First-principles data

Formula	Space group	Case	Method	Remark	Calculated band gap [eV]	measured
orthorhombic yttrium tantalate	Cmc2<sub>1</sub>	-	evGW0@r2SCAN	-	5.71	YTaO4 (phase not stated): optical gap = 5.0 eV (luminescence excitation spectrum)
Ba3STeSe	P2/c	2 + 2 superlattice	WC	-	1.63	-
MgCdZn2Se4	Pmm2	-	MN15	-	3.34	-
K6 O1 S1 Se1	P-3m1, No. 164	SL with (m, n) = (2, 2)	CAM-B3LYP	-	5.71	-
monoclinic Ir<sub>3</sub>NiAu	P2/c	2 + 2 superlattice	DFT-PBEsol	-	0.00	-
CaAsH	R3m	-	r2SCANh	-	1.27	-
cubic Rh<sub>3</sub>Co	Pm-3m	-	DFT (r2SCAN)	-	0.00	-
rhombohedral CdZn<sub>5</sub>Se<sub>6</sub>	R3	-	CAM-B3LYP	-	4.70	CdZn5Se6 (alloy, F-43m): band gap = 2.43 eV (295 K, free-exciton photoluminescence)
Ag4PtAu	P-3m1	1 + 1 superlattice	DFT (r2SCAN)	-	0.00	-
cobalt(II) selenide	-	2D sheet	HSEsol	-	0.00	-
rhombohedral Pb<sub>2</sub>CdHgS<sub>3</sub>Se	R3m	2 + 2 superlattice	optB88-vdW	-	0.44	-
monoclinic SrCaIr<sub>2</sub>O<sub>6</sub>	C2/m	2 + 2 superlattice	PBEsol+SOC	-	0.00	-
orthorhombic copper germanium sulfide	Imm2	-	SCAN	-	0.00	Cu2GeS3 (Cc): band gap = 1.59 eV (exciton photoluminescence)
rhombohedral ZrSeS	R3m	4 + 4 superlattice	hybrid DFT (HSE06)	-	0.86	ZrSeS (alloy, P-3m1): band gap = 1.32 eV (optical absorption)
tetragonal KCuC<sub>2</sub>	P4<sub>2</sub>/mmc	-	DFT-PBEsol	-	1.79	-
Mn<sub>2</sub>Ga<sub>2</sub>Se<sub>5</sub>	-	2D sheet, two layers, parallel, Se over a deeper Se	hybrid DFT (HSE06)	doubtful	0.45	-